Task: estimate the DFT-PBEsol result for a (11-20)-oriented surface of GdRbS2 in R-3m (4.1 Å film).
Answer: magnetization M 1.8 μB/atom

Q: What does DFT-PBEsol give for neutral antisite sodium on the lithium sublattice (Na_Li) in Ta2LiNaO4 in P-3m1 (under -0.8% of biaxial strain in the (0001) plane, 32-atom cell, from the pure elements) (remark: doubtful: it includes the strain energy of another functional's geometry)?
A: The energy of formation is 0.9 eV.

Q: What does DFT-PBEsol give for a (110)-oriented surface of AgBa2Sb in Fm-3m (11.6 Å film)?
A: The surface energy is 0.5 J m⁻².

Task: estimate the DFT-r2SCAN result for a (110)-oriented surface of cubic boron arsenide in F-43m (15.2 Å film).
Answer: surface energy 1.6 J m⁻²

Task: estimate the r2SCAN+D3(BJ)-ATM result for a germanium-for-arsenic substitution (Ge_As) in In3NPAs in P3m1 (1 in 9).
Answer: average DOS within approximately ±0.4 eV of the Fermi level 0.100 states/eV per atom

Task: estimate the DFT-PBE result for GeSc2SeTe3 in Imm2.
Answer: a 5.799 Å, b 5.878 Å, lattice constant c 11.46 Å, ρ 5.306 g/cm^3, mean nearest-neighbor separation 2.780 Å and minimum nearest-neighbour distance 2.586 Å

Q: What does DFT-PBEsol give for a (001)-oriented surface of rock-salt titanium monocarbide in Fm-3m (8.6 Å film)?
A: The work function is 4.5 eV.
In experiments on it, the work function is 3.8 eV ((001) face, experiment quoted from Oshima et al.).

Q: What does rev-vdW-DF2 give for neutral interstitial hydrogen (H_i) in MoWS2Te2 in P-6m2 (24-atom cell) (remark: doubtful)?
A: The total magnetization of the cell is 0.001 μB and the largest local spin magnetic moment μ_spin is 0.000 μB.

Task: estimate the DFT-PBE result for a (110)-oriented surface of Ni2MnSi in Fm-3m (8.1 Å film).
Answer: magnetization M 1.0 μB/atom

Task: estimate the DFT-PBEsol result for a (110)-oriented surface of Au2Mn in I4/mmm (7.1 Å film).
Answer: surface energy 1.2 J m⁻²

Task: estimate the DFT-PBEsol result for Zn4S3Se in Cm.
Answer: avg. distance from Zn to its 4 NNs 2.352 Å

Q: What does DFT-PBE give for Ni5Cu3 in I4/mmm?
A: The GH is 68.44 GPa, the Hill-averaged Young's modulus is 181.3 GPa, the C11 is 291.0 GPa, the C12 is 77.20 GPa, the C13 is 147.7 GPa and the C33 is 222.8 GPa.

Task: estimate the MACE-MPA-0 (machine-learned potential) result for Al2In3N2As3 in Cm.
Answer: atomic volume 20 Å³/atom

Q: What does vdW-DF2 give for a niobium-for-chromium substitution (Nb_Cr) in chromium(VI) oxide (CrO3) in Ama2 (1 in 8)?
A: The total magnetization of the cell is 1 μB and the largest local spin magnetic moment μ_spin is 0.641 μB.

Q: What does DFT-PBE give for Al2Ga2P3N in Fmm2?
A: The atomic volume is 18 Å³/atom.

Q: What does DFT (LDA) give for Ti substituting for Ga in MgScGaO4 in R3m (1 in 4)?
A: The a is 3.281 Å, the lattice constant c is 24.88 Å, the ⟨d⟩ from the doped site to its 5 NNs is 1.931 Å and the ΔV_atom/V_atom is 1.120 %.